Calculated properties

Task: estimate the PBEsol result for NbBiO4 (No. 88) (constrained to the BiVO4 lattice).
Answer: directionally averaged hole effective mass (harmonic mean) 1.374 mₑ

Q: What does r2SCAN give for Al5As3Se3 (No. 25) (1.5 GPa)?
A: The directionally averaged hole effective mass (harmonic mean) is 0.931 mₑ.

Q: What does LDA+U give for H4MnO2Cl2 (No. 12) (uniaxially strained by +1.5% along [001]) (remark: not the ground state; doubtful)?
A: The directionally averaged hole effective mass (harmonic mean) is 1.333 mₑ.

Task: estimate the WC result for Mg6Te5Se (No. 12) (remark: doubtful).
Answer: directionally averaged hole effective mass (harmonic mean) 0.297 mₑ

Task: estimate the r2SCAN-L result for CS2 (No. 64) (2 GPa) (remark: doubtful).
Answer: directionally averaged hole effective mass (harmonic mean) 1.040 mₑ

Q: What does LDA give for PbZnS2 (P3m1) (at 2 GPa)?
A: The directionally averaged hole effective mass (harmonic mean) is 0.526 mₑ.

Task: estimate the r2SCAN+D3(BJ) result for C7H7NO2S4 (P21/c) (remark: doubtful).
Answer: directionally averaged hole effective mass (harmonic mean) 4.582 mₑ

Q: What does r2SCAN give for Na3AuTe2 (I4132) (+3.6% uniaxial strain along [111], other dimensions held) (remark: doubtful)?
A: The directionally averaged hole effective mass (harmonic mean) is 2.743 mₑ.

Q: What does r2SCAN+D3(BJ) give for C4H5N3O5 (P-1) (remark: doubtful)?
A: The directionally averaged hole effective mass (harmonic mean) is 3.467 mₑ.

Q: What does r2SCAN+rVV10 give for C10H10Cl2HgN6O2 (P-1) (at 6 GPa)?
A: The directionally averaged hole effective mass (harmonic mean) is 1.325 mₑ.

Q: What does PBEsol give for Zn5Mg2Se2Te5 (No. 160) (constrained to the Mg2Cd5Se2Te5 lattice)?
A: The directionally averaged hole effective mass (harmonic mean) is 0.185 mₑ.

Task: estimate the PBEsol result for SnTiBa2O6 (No. 225) (remark: doubtful).
Answer: directionally averaged hole effective mass (harmonic mean) 1.101 mₑ

Task: estimate the PBEsol+D3 result for Rb2CaMgSb2 (P-4m2) (-0.5% uniaxial strain along [001]) (remark: doubtful).
Answer: directionally averaged hole effective mass (harmonic mean) 0.835 mₑ

Q: What does PBEsol give for AuNaCl4 (No. 14) (remark: doubtful)?
A: The directionally averaged hole effective mass (harmonic mean) is 2.967 mₑ.

Q: What does r2SCAN+rVV10 give for C8H4N2S2 (P21/c) (at 2 GPa)?
A: The directionally averaged hole effective mass (harmonic mean) is 1.919 mₑ.

Q: What does rev-vdW-DF2 give for La2GeI2 (No. 166) (2 GPa) (remark: doubtful: the gap is so narrow that the bands may be inverted)?
A: The directionally averaged hole effective mass (harmonic mean) is 0.301 mₑ.

Task: estimate the r2SCAN result for NaH3NBr (P21).
Answer: directionally averaged hole effective mass (harmonic mean) 3.527 mₑ

Task: estimate the PBEsol result for Zn2Ge2PAs3 (No. 5).
Answer: directionally averaged hole effective mass (harmonic mean) 0.078 mₑ

Q: What does HLE17 give for Zn3CdS2Se2 (No. 25)?
A: The directionally averaged hole effective mass (harmonic mean) is 0.509 mₑ.

Q: What does vdW-DF3-opt1 give for C20H16Br2 (No. 2) (4.5 GPa) (remark: doubtful)?
A: The directionally averaged hole effective mass (harmonic mean) is 2.108 mₑ.

Task: estimate the PBEsol result for SnSi3O8 (No. 71) (uniaxial strain ∥ [100]: -2.25%, transverse dimensions constant).
Answer: directionally averaged hole effective mass (harmonic mean) 1.329 mₑ, total energy per atom referenced to zero strain 9.611 meV/atom and uniaxial stress (tension positive) -15.08 GPa

Task: estimate the r2SCAN result for Mg4Hg3CdS2Se6 (No. 8) (uniaxially strained by +1% along [010]).
Answer: directionally averaged hole effective mass (harmonic mean) 0.284 mₑ, total energy per atom referenced to zero strain 0.351 meV/atom and uniaxial stress (tension positive) 0.440 GPa

Task: estimate the PBEsol+D3 result for Zn3Hg2MgTe6 (No. 25).
Answer: directionally averaged hole effective mass (harmonic mean) 0.171 mₑ

Task: estimate the r2SCAN result for AlGa2As2P (No. 156).
Answer: directionally averaged hole effective mass (harmonic mean) 0.227 mₑ, shear modulus (VRH average) 48.98 GPa, modulus of elasticity (Hill average) 121.8 GPa, elastic modulus C11 151.1 GPa and elastic modulus C12 50.92 GPa

Task: estimate the r2SCAN result for Ti3Si5C8 (No. 156) (constrained to the Zr3Si5C8 lattice).
Answer: directionally averaged hole effective mass (harmonic mean) 0.630 mₑ

Q: What does r2SCAN+D3(BJ) give for monoclinic benzene (C6H6) (P21/c) (-1.5% biaxial strain in the (001) plane) (remark: doubtful)?
A: The directionally averaged hole effective mass (harmonic mean) is 2.366 mₑ.

Q: What does PBEsol give for HgZn2Se2Te (No. 8) (remark: doubtful: the gap is so narrow that the bands may be inverted)?
A: The directionally averaged hole effective mass (harmonic mean) is 0.073 mₑ.

In the lab, unstrained ZrS3 (P21/m) shows a hole mass of 0.87 m_e (along b, nano-ARPES).
Task: estimate the GFN1-xTB (tight binding) result for ZrS3 (No. 11) (uniaxially strained by -1.5% along [001]) (remark: doubtful: it relaxed to a cell whose proportions differ from the given one's by over 8%).
Answer: directionally averaged hole effective mass (harmonic mean) 1.401 mₑ, total energy per atom referenced to zero strain 0.732 meV/atom and uniaxial stress (tension positive) -0.842 GPa

Task: estimate the rVV10 result for 1T-PtS2 (No. 164) (+3% isotropic strain within the (10-10) plane) (remark: doubtful: the gap is so narrow that the bands may be inverted).
Answer: directionally averaged hole effective mass (harmonic mean) 0.404 mₑ

Q: What does EV93 give for MgLi4P2 (P42/mnm)?
A: The directionally averaged hole effective mass (harmonic mean) is 0.541 mₑ.

Q: What does TASK give for BaGe3Te4 (No. 6) (-0.75% isotropic strain within the (100) plane)?
A: The directionally averaged hole effective mass (harmonic mean) is 0.373 mₑ.

Task: estimate the BEEF-vdW result for In2CaO4 (No. 227) (remark: doubtful).
Answer: directionally averaged hole effective mass (harmonic mean) 1.984 mₑ